crystal; space group; system; functional; remark; highest zone-center phonon frequency [cm⁻¹]; measured
Al₂O₃ (alumina); R3m; (0001) biaxial strain, ε = +1.5%; SevenNet-l3i5 (machine-learned potential); without LO-TO splitting; 757; unstrained Al2O3 (corundum, R-3c): highest zone-centre phonon = 751 cm⁻¹ (ceramic, Raman backscattering)